AuPd2InSn2 (P-3m1), (10-10) surface, 7.9 Å film by r²SCAN -> calculated band gap 0.00 eV
VNi5, (110) surface slab, ~9 Å slab cut parallel to {311} of the cubic parent structure, with Co occupying the outermost Ni sites by r²SCAN (remark: doubtful) -> calculated band gap 0.00 eV
Rb2VF2Br4 (I4/mmm, No. 139) by HSE03 -> calculated band gap 2.20 eV
Ti2Au(001) (I4/mmm, No. 139), 5.6 Å thick film by HSE06 -> calculated band gap 0.00 eV
Zr3Pt2PdAlIn2 (Amm2, No. 38) by MS-B86bl -> calculated band gap 0.00 eV
ScPt5Zn4(101) (P4/mmm, No. 123), 11.4 Å thick film by HSE06 -> calculated band gap 0.00 eV
SrPS4 (P-1, No. 2) by HSE12 -> calculated band gap 3.71 eV
GaSe2 (P-1, No. 2), isolated sheet, 4-layer stack by HSE06+D3 -> calculated band gap 1.41 eV
CsRbSr2Sb2 (P4mm, No. 99) by DD-RSH-CAM -> calculated band gap 2.07 eV
Cs2PdAuO4 (Amm2) by PBEsol+DMFT -> calculated band gap 0.91 eV
Sc2SbBi(100) (Pbcm, No. 57), 8.3 Å thick film by HISS (remark: doubtful) -> calculated band gap 0.40 eV
Ni2SnSb (P-6m2, No. 187) by HSE06 -> calculated band gap 0.00 eV
SnGeSc4Te8 (C222) by HSE06 -> calculated band gap 0.83 eV
Au2SnBi(11-20) (P-6m2, No. 187), 8.9 Å thick film by HSE06 -> calculated band gap 0.00 eV
Ni3Bi2Te2, (001) film, about 12 Å thick (on the ordered crystal's own axes) by HSE06 -> calculated band gap 0.00 eV
CaAu3Sn3(110) (P21/m, No. 11), 8.0 Å thick film by HSE06 -> calculated band gap 0.00 eV
Pb6S2Te3Se (C2, No. 5) by r²SCAN -> calculated band gap 0.75 eV
HgAlBSnO6 (R3, No. 146) by TPSS -> calculated band gap 1.45 eV
cesium hexachlorocerate(IV) (Fm-3m, No. 225) by HSE06 -> calculated band gap 3.51 eV
AgCuGa2Se4 (I-4) by HSE06 -> calculated band gap 1.32 eV
H2V2O5 (C2/m, No. 12) by r²SCAN -> calculated band gap 0.00 eV [measured: H2V2O5 (C2/m): optical gap 1.2 eV (nanostructure, absorption onset from reflectance)]
MgPdGa(100) (Pnma, No. 62), 11.6 Å thick film by HSE06 -> calculated band gap 0.00 eV
V4GaGeC2(11-20) (P-6m2, No. 187), 7.3 Å thick film by r2SCAN+D3(BJ) -> calculated band gap 0.00 eV
Au3InBiSb (Amm2, No. 38) by HSE06 -> calculated band gap 0.00 eV